Formula	Symmetry	System	experiment	Theory	Result
MoZnAl2	I4/mmm	(101) surface	-	r2SCAN	surface energy σ 2.14 J/m²
AgTe3	Im-3m	-	-	vdW-DF-cx	E_form 0.00 eV/atom
ordered GeSe₀.₅S₀.₅	Pmc2₁, #26	-	-	rev-vdW-DF2	crystallographic density Dx 4.78 g cm⁻³; ΔE vs. competing phases 9 meV per atom
Rh₃Mn	Pm3̄m, #221	-	-	r2SCAN	maximum local moment m_max 3.72 μ_B; net magnetization 0.00 T; magnitude of the spin polarisation P at the Fermi energy 0.00 %; energy change from FM to the most stable non-FM ordering -131 meV per magnetic atom
Ge₃As₂Se₆	R3̄m, #166	-	-	vdW-DF-cx	computed band gap 0.30 eV
AlSm₄Se₂(012) surface	Cmcm, #63	-	-	r2SCAN+rVV10	workfunction 3.61 eV
RhNaTe₂	P3̄m1, #164	-	-	r2SCAN	E_form -0.71 eV/atom
MgNa₂Br₄(201) surface	Cmmm, #65	-	-	r2SCAN	E_vac − E_VBM 6.90 eV
CrTeCl	Pmmn	-	-	r2SCAN+rVV10	E_form -0.92 eV/atom
Ni2SiO4	Fd-3m	-	volume 9.30 Å³/atom (293 K, diffraction)	HSE06	volume 9.3 Å³ per atom
Zr6NiBi2	P-62m	-	-	r2SCAN	volume 22.2 Å³ per atom
K₄SrC₃N₆	Im3̄m, #229	-	-	HSE06	computed smallest direct band-gap energy Eg,dir 5.16 eV